DFT results

Compound	Symmetry	Case	Theory	Remark	Result	expt.
double perovskite Ba2NiMoO6	Fm-3m	-	DFT (PBE)	-	atomic volume 13 Å³ per atom	volume = 13.03 Å³/atom (diffraction)
rhombohedral AlInSe2Te	R3m	-	vdW-DF-C09	-	ΔEf -0.5 eV atom⁻¹	-
rhombohedral Sr2Hg4CdTl	R-3m	-	DFT (PBE)	-	ΔEf -0.4 eV atom⁻¹	-
trigonal Y3GaAl2N6	P3m1	-	HSE06@PBE	-	calculated lowest direct band-gap energy E_dir 2.765 eV	-
monoclinic AgH4InO4	P2/m	-	revPBE+D3(BJ)	-	average electron effective mass 0.37 m_0	-
trigonal Ag2InSn	P3m1	-	RPBE	doubtful	average DOS within approximately ±0.2 eV of the Fermi level 0.314 states/eV per atom	-
tetragonal PtNi4Si5	P4/mmm	-	rev-vdW-DF2	-	average DOS within approximately ±0.2 eV of the Fermi level 0.358 states/eV per atom	-
tetragonal KBiHf2O6	P4/mmm	-	PBE0	-	calculated VBM–CBM gap 4.2 eV	-
tetragonal Hf2CN	P4/mmm	biaxial ε∥ = -0.8%, (001) plane	PET-MAD-S 1.6 (machine-learned potential)	-	atomic volume 12 Å³ per atom	-
rhombohedral InGaNAs	R3m	-	r2SCAN meta-GGA	-	ΔEf -0.2 eV atom⁻¹	-
Ga4B3P7	Cm	+3% uniaxial strain along [001], other dimensions held	DFT (PBE)	-	calculated lowest direct band-gap energy E_dir 0.714 eV	-
GeSiO4	C2221	+2% biaxial strain in the (001) plane	SCAN	-	calculated lowest direct band-gap energy E_dir 4.929 eV	-
Cr3NiPb4	P-3m1	-	LAK	-	calculated VBM–CBM gap 0.0 eV	-
Si4Ge3C	P-43m	-	PET-MAD-S 1.6 (machine-learned potential)	-	Voigt–Reuss–Hill shear modulus 65.73 GPa; VRH Young's modulus 162.3 GPa; C11 164.9 GPa; C12 70.28 GPa; C44 81.94 GPa	-
rhombohedral ordered Cd0.5Zn0.5SnO3	R3	in the CdZnGe2O6 lattice	r2SCAN meta-GGA	-	harmonic mean of the directional hole effective masses 1.692 m_0	-
trigonal MgGeN2	P3m1	biaxial ε∥ = -0.5%, (0001) plane	mBJ	-	calculated VBM–CBM gap 1.2 eV	MgGeN2 (Pna21): band gap = 4.28 eV (film, optical transmittance)
orthorhombic CaCdZn	Ima2	-	DFT (PBE)	-	longest Cd bond length in the first coordination shell 3.521 Å	-
monoclinic La3AlO6	Pm	-	DFT-LDA	-	calculated VBM–CBM gap 2.9 eV	-
trigonal TaTi2C2Si	P3m1	sheared by +3% between the [1-100] and [11-20] axes	DFT (PBEsol)	-	strain energy 4.053 meV atom⁻¹; shearing stress 3.662 GPa	-
LuScTa2O8	Cm	-3% uniaxial strain along [100], other dimensions held	PW91	-	strain energy 10.12 meV atom⁻¹; uniaxial stress (+ tensile, − compressive) -7.556 GPa	-
orthorhombic TiWSi4	Amm2	-	rSCAN	-	average DOS within approximately ±0.2 eV of the Fermi level 0.535 states/eV per atom	-
orthorhombic Nb2CN	Imm2	biaxial ε∥ = +1.5%, (001) plane	SevenNet-0 (machine-learned potential)	-	atomic volume 12 Å³ per atom	-
monoclinic Cu3In2AlO6	C2/m	-	DFT (PBEsol)	-	Voigt–Reuss–Hill shear modulus 46.73 GPa; VRH Young's modulus 126.7 GPa; νH 0.356; vL (polycrystal) 5.863 km/s; polycrystalline shear wave velocity 2.776 km/s	-
Ni3Au2Cd3	Pmmm	-0.8% biaxial strain in the (001) plane	DFT (PBE)	without LO-TO splitting	ω_max(Γ) 192 1/cm	-
trigonal PtCuAl	P3m1	-	DFT (PBEsol)	-	ab-plane ρ × λ 8.399 10⁻¹⁶ Ω m²; ρλ along the c-axis 7.664 10⁻¹⁶ Ω m²	-
zinc-blende Si0.5Ge0.5	-	-	DFT (PBEsol)	doubtful	atomic volume 21 Å³ per atom	-
orthorhombic AlB6As7	Fmm2	-	vdW-DF	doubtful: it includes the strain energy of another functional's geometry	ΔEf 0.4 eV atom⁻¹	-
Fe3N4	Fd-3m	-	DFT (PBEsol)	-	crystallographic density Dx 6.161 g cm⁻³; average nearest-neighbor distance ⟨dNN⟩ 1.803 Å; unit cell dimension a 7.841 Å; mean distance between the nitrogen site and the 4 closest atoms 1.885 Å	-
CoNiGeSi	Pmn21	-	DFT (PBE)	-	longest Si bond length in the first coordination shell 2.732 Å	-
orthorhombic Hf2ZrSnO8	Pmm2	-	MACE-MPA-0 (machine-learned potential)	-	atomic volume 12 Å³ per atom	-
orthorhombic Ba2CaAs2	Cmc21	-	DFT (PBEsol)	-	ΔEf -1.1 eV atom⁻¹	-
cubic SiC7	P-43m	biaxial ε∥ = +1.6%, (001) plane	DFT (PBEsol)	without LO-TO splitting	ω_max(Γ) 1195 1/cm	-